Simulation summary

copper(I) aluminate (CuAlO$_{2}$) (C2/m) by PBEsol -> C$_{44}$ 38.30 GPa, Poisson's ratio (Hill) 0.304, longitudinal wave velocity of the polycrystalline aggregate 7.552 km/s, v$_{t}$ (polycrystal) 4.011 km/s, elastic Debye temperature θ$_{D}$ 620.9 K
FeB-type titanium monosilicide, -0.5% biaxial strain in the (001) plane by r²SCAN -> λ$_{e}$-ph 0.118, electronic MFP λ$_{e}$ (T = 300 K) 16.07 nm
Hf5Au (P4/mmm) by HSE06 -> density of states N(E) averaged over approximately E$_{F}$ ± 0.2 eV 0.721 states/eV per atom
Ca2LaP2 (R-3m) by r²SCAN+D3(BJ) -> crystallographic density D$_{x}$ 2.913 g cm⁻³, mean NN distance 2.866 Å, lattice parameter along the a axis 4.234 Å, unit-cell parameter c 30.95 Å, average P-site bond length (6 nearest neighbors) 2.923 Å
Mo$_{3}$S$_{4}$SeTe (Cm) by rVV10 -> calculated band gap 0.75 eV
Rh2O3(II)-type gallia, -1% uniaxial strain along [001] by r²SCAN (remark: without LO-TO splitting) -> top zone-centre optical mode 749 cm^-1; vs measured: unstrained Ga2O3 (β, C2/m): highest zone-centre phonon 772 cm⁻¹ (298 K, Ag(10), highest Raman-active mode)
HfBC (P63/mmc) by LDA -> density of states N(E) averaged over approximately E$_{F}$ ± 0.2 eV 0.362 states/eV per atom
SnWMoS$_{6}$ (Cm) by SCAN+rVV10 (remark: doubtful) -> CBM effective mass 0.97 m₀
MoW3 (P4/mmm) by r²SCAN+rVV10 -> volume 15.8 Å^3/atom
VRh$_{7}$ (Fm$\bar{3}$m) by GFN1-xTB (tight binding) -> volume 13.3 Å^3/atom
Na$_{2}$BaP$_{2}$ (I4/mmm) by SCAN+rVV10 -> CBM effective mass 0.44 m₀
NaEuS$_{2}$ (R$\bar{3}$m) by PBEsol -> lattice parameter along the a axis 4.036 Å, unit-cell parameter c 19.55 Å, crystallographic density D$_{x}$ 4.319 g cm⁻³, mean NN distance 2.809 Å, average distance d$_{avg}$ from Eu to the 6 nearest atoms 2.773 Å; vs measured: a = 4.042, c = 19.92 Å (α-NaFeO2 type, X-ray diffraction)
ordered Ga$_{0.25}$Al$_{0.75}$N (P$\bar{4}$m2), +1% biaxial strain in the (100) plane by GW (G₀W₀@r²SCAN) -> calculated band gap 4.62 eV; vs measured: Ga0.25Al0.75N (alloy, wurtzite, P63mc): band gap 5.25 eV (film, 300 K, deep-UV photoluminescence)
MoPtNi2 (I4/mmm) by PBEsol -> bulk resistivity × MFP, basal plane 6.435 10⁻¹⁶ Ω m², ρ$_{0λ}$ along c 23.85 10⁻¹⁶ Ω m², Poisson's ratio (Hill) 0.327, longitudinal wave velocity of the polycrystalline aggregate 5.551 km/s, v$_{t}$ (polycrystal) 2.812 km/s, elastic Debye temperature θ$_{D}$ 402.3 K
ordered Rb$_{2}$S$_{0.5}$Se$_{0.5}$ (P4/mmm), +1% biaxial strain in the (001) plane by LDA -> calculated band gap 1.58 eV
TiAu$_{2}$Sn (P4/mmm) by r²SCAN-L -> heat of formation -0.19 eV atom⁻¹
HfMo$_{4}$ (R$\bar{3}$m) by HSE06 -> K$_{0}$ 237 GPa
zirconium mononitride (ZrN) (P$\bar{6}$2m) by TM -> heat of formation -1.54 eV atom⁻¹; vs measured: ZrN (Fm-3m): formation enthalpy -365.3 kJ/mol (298.15 K)
Rh$_{3}$Si (P4/mmm) by HSE06 -> magnetic moment 0.61 μ_B/atom
Hf$_{2}$TiSe$_{3}$Te$_{3}$ (P3m1), +3% uniaxial strain along [11-20] by rVV10 (remark: without LO-TO splitting) -> top zone-centre optical mode 239 cm^-1
CdHgZn$_{2}$S$_{4}$ (Cm), -0.75% uniaxial strain along [010] by PBEsol (remark: doubtful) -> mean electronic dielectric constant ε$_{∞}$ 7.033, n$_{avg}$ (long-wavelength limit, mean over directions) 2.652
NiPt (R-3m), +2.25% biaxial strain in the (10-10) plane, other dimensions held by r²SCAN -> magnetic moment 0.58 μ_B/atom; vs measured: unstrained NiPt (disordered, Fm-3m): saturation moment per atom 0.25 μB (disordered, vibrating sample magnetometer)
MgCdZn2O4 (I-4m2), +1% biaxial strain in the (001) plane by M06-2X -> calculated E$_{g}$ (direct) 7.253 eV
ordered Zr$_{0.25}$Ti$_{0.75}$S$_{2}$ (R$\bar{3}$m) by GFN1-xTB (tight binding) -> shear modulus (VRH average) 16.36 GPa, E$_{VRH}$ 41.35 GPa, largest normal-mode wavenumber at the simulation cell's Brillouin-zone center 342.9 cm^-1, Poisson's ratio (Hill) 0.264, longitudinal wave velocity of the polycrystalline aggregate 3.840 km/s, v$_{t}$ (polycrystal) 2.176 km/s